Computed values

* LaH2F (P6/mmm): WC electron effective mass 1.73 m_e
* BaAl2TiO6 (Imm2): SevenNet-0 (machine-learned potential) formation energy -2.80 eV/atom
* ordered Sn0.5Ge0.5S (Cm), biaxially strained by +1.5% in the (001) plane, cell otherwise fixed: r²SCAN (remark: doubtful: it relaxed to a cell whose proportions differ from the given one's by over 8%) mean in-plane stress, positive in tension 1.049 GPa
* BaTiO3 (Amm2), +2% biaxial strain in the (010) plane: rigid-ion Morse (force field) (remark: doubtful) energy relative to the unstrained cell 10.66 meV/atom, mean in-plane stress, positive in tension 6.445 GPa
* MgLa2SiO6 (P4/mmm): GGA-PBEsol formation energy -3.18 eV/atom
* BN (P-6m2), +2% biaxial strain in the (0001) plane: optB88-vdW lowest optical phonon at the zone centre (negative if imaginary) 45.63 cm⁻¹
* Sc5Ga2N7 (R-3m), biaxially strained by +1.5% in the (0001) plane: GGA-PBE calculated smallest direct gap 1.483 eV
* Li2PdSb (F-43m): DFT-LDA density of states within about 0.2 eV of the Fermi level 0.298 states/eV per atom, mean Fermi velocity 8.345 10⁵ m/s, Drude plasma energy (mean over directions) 6.145 eV, resistivity times mean free path, ρλ (mean over directions) 11.28 10⁻¹⁶ Ω m²
* Cu2ZnTiS4 (Pmn2_1): GGA-PBEsol (remark: without LO-TO splitting) highest zone-center phonon 429 cm-1
* BiSb3S3Te3 (R3m), -3% [100] uniaxial strain: PBE+D3(BJ) lattice constant a 4.035 Å, lattice constant c 57.52 Å, density 6.345 g/cm³, mean distance to the nearest neighbour 2.819 Å, shortest distance from Bi to its first shell of neighbours 2.725 Å, longest distance from Bi to its first shell of neighbours 2.745 Å
* Ta2O5 (Pmmn): DFT-LDA calculated smallest direct gap 2.825 eV [experiment: Ta2O5 (Amm2): band gap = 4.0 eV (powder, diffuse reflectance)]
* As2S3, sheet: GLLB-SC electron effective mass 0.93 m_e
* Sr2ZrRuO6 (P4/mmm): RPBE (remark: doubtful) density of states within about 0.2 eV of the Fermi level 0.263 states/eV per atom, largest spin moment on one atom 1.399 μB
* As, sheet, uniaxial strain of +3% in the sheet plane, transverse to the shortest primitive vector: DFT-LDA electron effective mass 0.38 m_e
* Ti (Fm-3m): LAK density of states within about 0.2 eV of the Fermi level 1.484 states/eV per atom, mean Fermi velocity 3.339 10⁵ m/s, shear modulus (Hill average) 44.11 GPa, Young's modulus (Hill average) 116.5 GPa, elastic constant C11 135.7 GPa, elastic constant C12 93.86 GPa [experiment: Ti (P63/mmc): shear modulus = 43.8 GPa (293 K, isotropic aggregate), Young's modulus = 107 GPa (>99% pure)]
* half-Heusler TiNiSi: GGA-PBEsol (remark: without LO-TO splitting) highest zone-center phonon 343 cm-1